DFT results

hcp Ag (space group P63/mmc), started as hcp by PET-OMAD-S (machine-learned potential) → polycrystalline shear modulus in the Voigt-Reuss-Hill approximation 40.97 GPa, E_Hill 109.8 GPa, E − E_fcc 6.94 meV per atom, νH 0.341, aggregate compressional wave velocity VP 3.967 km s⁻¹, polycrystalline transverse sound velocity 1.951 km s⁻¹ [lab value: Ag (Fm-3m): shear modulus = 27 GPa, Poisson's ratio = 0.38 (bulk), longitudinal speed of sound = 3.65 km/s (isotropic), transverse speed of sound = 1600 m/s; Ag (fcc, Fm-3m): Young's modulus = 82.7 GPa]
hexagonal NiMg2 (space group P6222), under biaxial strain of -1.2% in the (10-10) plane by DFT (PBEsol) → mean atomic volume 16.3 Å3/atom [lab value: unstrained NiMg2 (P6222): volume = 17.17 Å³/atom (diffraction)]
Ni2FeO4 (space group Fd-3m), under biaxial strain of +1% in the (001) plane by DFT (PBE) (remark: doubtful) → mean atomic volume 9.5 Å3/atom
BaHf3O6 (space group P4/mmm) by RPBE → DOS near EF (about ±0.2 eV) 0.492 states/eV per atom
Ge2BiSb3Se8 (space group Pm) by DFT (PBEsol) → calculated density 6.092 g/cm3, average nearest-neighbor distance ⟨dNN⟩ 2.627 Å, lattice constant a 6.286 Å, lattice parameter b 3.731 Å, cell parameter along the c axis 15.71 Å, cell angle beta (conventional cell) 92.06 deg
CuAl2Co5 (space group P3m1) by r2SCAN meta-GGA → net spin moment 0.98 μ_B/atom
Mg3P2 (space group P-3m1) by DFT (PBEsol) → mean atomic volume 19.2 Å3/atom [lab value: Mg3P2 (Pn-3m): volume = 20.75 Å³/atom (diffraction)]
ZrHfGe2O8 (space group P2), [010], [001] shear strain component = +2.25% by r2SCAN meta-GGA → hole effective mass (harmonic mean over directions) 1.679 m₀, total energy per atom referenced to zero strain 0.998 meV per atom, shear stress τ 1.293 GPa
WTiSi2 (space group Pmm2) by DFT (PBEsol) → calculated E_gap 0.00 eV
WNbS2Se2, sheet by DFT (PBE) → DOS near EF (about ±0.2 eV) 0.497 states/eV per atom
ordered Hf0.25Zr0.75O2 (space group Pmm2) by DFT (PBE) → E_f -3.44 eV/atom
ordered Sn0.25Si0.25Ge0.5 (space group R3m) by r2SCAN meta-GGA → mean atomic volume 25.0 Å3/atom